First-principles data

In experiments on Cu3As (P-3c1), the volume is 13.48 Å³/atom (diffraction). According to HSEsol, cubic Cu3As (tricopper arsenide) (Pm-3m, No. 221) has a cell volume per atom of 23.3 Å³ per atom. At the DFT-PBEsol level, Rb3Cd2Cl7 (I4/mmm) shows a cell volume per atom of 29.3 Å³ per atom. At the DFT-PBEsol level, La2YFe2RuSi6 (C2/m) shows a cell volume per atom of 17.5 Å³ per atom. According to DFT-PBEsol, monoclinic Ag2CuZn intermetallic (C2/m, No. 12) has a cell volume per atom of 14.7 Å³ per atom. At the PET-OMAD-S (machine-learned potential) level, BaAuZnIn (R3m) shows a cell volume per atom of 26.9 Å³ per atom. At the vdW-DF level, NbSnS4 (C2/m) shows a cell volume per atom of 24.3 Å³ per atom. At the BEEF-vdW level, cubic Y3NiAl4 intermetallic (Im-3m, No. 229) shows a cell volume per atom of 21.3 Å³ per atom. According to DFT (LDA), orthorhombic In2Ga4PAs5 (Pmm2, No. 25) has a cell volume per atom of 23.4 Å³ per atom. At the DFT-HSE06 level, rhombohedral magnesium beryllium zinc telluride (MgBeZn2Te4) (R3m, No. 160) (ε_biax = -2.4% in the (10-10) plane) shows a cell volume per atom of 27.6 Å³ per atom. According to HSE06+D3(BJ), Zr2SSeTe2 (P3m1) (at 1 GPa) has a cell volume per atom of 24.7 Å³ per atom. At the optB86b-vdW level, hexagonal sodium lutetium oxide (NaLuO2) (P6_3/mmc, No. 194) shows a cell volume per atom of 13.3 Å³ per atom. As measured, PdSn2 (I41/acd) has a volume of 21.37 Å³/atom (diffraction). At the PET-MAD-S 1.6 (machine-learned potential) level, orthorhombic PdSn2 intermetallic (Pnnm, No. 58) shows a cell volume per atom of 22.8 Å³ per atom. According to r2SCAN+D3(BJ)-ATM, monoclinic hafnium titanium telluride (HfTiTe6) (Pm, No. 6) has a cell volume per atom of 28.4 Å³ per atom. At the HSE06+D3(BJ) level, tetragonal hafnium telluride (Hf3Te2) (I4/mmm, No. 139) shows a cell volume per atom of 22.8 Å³ per atom. According to AM05, monoclinic Mg2CdZnSeS3 (Pm, No. 6) has a cell volume per atom of 23.3 Å³ per atom. At the CAM-B3LYP level, cubic lanthanum iron fluoride (LaFeF6) (Fm-3m, No. 225) (ε_biax = +1.6% in the (110) plane) shows a cell volume per atom of 19.8 Å³ per atom. According to mBEEF, tetragonal Mg2SnSiN4 (I-4, No. 82) has a cell volume per atom of 12.1 Å³ per atom. When CB4Cl6O (R3m) at ambient pressure is measured, the volume is 22.69 Å³/atom (292 K, diffraction). At the r2SCAN+D3(BJ)-ATM level, CB4Cl6O (R3m) (at 1.5 GPa) shows a cell volume per atom of 19.3 Å³ per atom. Experiment gives Cu (Fm-3m) a volume of 11.81 Å³/atom (diffraction). At the AM05 level, Cu (copper) shows a cell volume per atom of 11.4 Å³ per atom. At the optB88-vdW level, tetragonal MgHgSiGeAs4 (I-4, No. 82) shows a cell volume per atom of 25.7 Å³ per atom. According to PET-MAD-S 1.6 (machine-learned potential), rhombohedral magnesium zinc selenide (Mg4ZnSe5) (R3m, No. 160) has a cell volume per atom of 25.6 Å³ per atom. According to DFT (LDA), tetragonal AgYPd2 intermetallic (P4/mmm, No. 123) has a cell volume per atom of 17.3 Å³ per atom. At the DFT-HSE06 level, rhombohedral francium yttrium selenide (FrYSe2) (R-3m, No. 166) shows a cell volume per atom of 33.2 Å³ per atom. According to DFT-HSE06, cubic Al2VAsO8 (F-43m, No. 216) has a cell volume per atom of 10.6 Å³ per atom. According to DFT-PBEsol, orthorhombic Ba2Ag2SO3 (Fmmm, No. 69) has a cell volume per atom of 18.7 Å³ per atom. Experiment gives TiCu2Al (Fm-3m) a volume of 13.66 Å³/atom (diffraction). According to DFT-r2SCAN, tetragonal TiCu2Al intermetallic (P4/mmm, No. 123) has a cell volume per atom of 13.7 Å³ per atom. As measured, Ru (P63/mmc) has a volume of 13.57 Å³/atom (diffraction). At the MS-PBEl level, Ru (ruthenium) shows a cell volume per atom of 13.4 Å³ per atom. According to DFT-r2SCAN, orthorhombic cadmium mercury zinc selenide (CdHg2Zn3Se6) (Pmm2, No. 25) has a cell volume per atom of 25.8 Å³ per atom. According to DFT-HSE06, tetragonal vanadium molybdenum carbide (V4MoC4) (I4/m, No. 87) has a cell volume per atom of 9.8 Å³ per atom. At the HSE06+D3(BJ) level, PtSSe (P3m1) (remark: doubtful: it relaxed to a cell whose proportions differ from the given one's by over 8%) shows a cell volume per atom of 17.9 Å³ per atom. At the DFT-HSE06 level, cubic potassium sodium phosphide (KNa2P) (Fm-3m, No. 225) shows a cell volume per atom of 23.4 Å³ per atom. When NbIr3 (Pm-3m) is measured, the volume is 14.72 Å³/atom (diffraction). According to SevenNet-l3i5 (machine-learned potential), NbIr3 (Pm-3m) has a cell volume per atom of 15.2 Å³ per atom.